Crystal  Symmetry  System  Theory  Result  observed
ScInN2  R-3m  -  DFT (PBEsol)  bulk elastic modulus 196 GPa  -
rock-salt ZrN  Fm-3m  -  LAK  V/N 12.4 Å3/atom  volume 11.99 Å³/atom (diffraction)
Ta3VO10  Pm  (100)-plane biaxial strain: +0.75%  DFT (PBEsol)  cell parameter a 3.867 Å; cell length b 3.812 Å; cell parameter along the c axis 12.79 Å; volumetric mass density 6.642 g cm⁻³; nearest-neighbor distance averaged over all atoms 1.859 Å; longest Ta bond length in the first coordination shell 2.262 Å  -
In2PAs  P-4m2  -  RPBE+D3+SOC  V/N 27.7 Å3/atom  -
GaTaO4  P3_121  -  MACE-MPA-0 (machine-learned potential)  V/N 18.2 Å3/atom  -
Li5TaO5  C2/m  -0.8% uniaxial deformation along [100]  rSCAN  elastic strain energy 0.386 meV/atom; uniaxial stress σ (positive in tension) -1.275 GPa  -
WGe2  I4/mmm  under 1.5 GPa  DFT (r2SCAN)  density of states N(E) averaged over approximately EF ± 0.2 eV 0.199 states/eV per atom; average band velocity magnitude at EF 4.711 10⁵ m/s  -
Ge3Sn2SiN8  Pm  -  HSE06@PBE  calculated E_gap 2.82 eV  -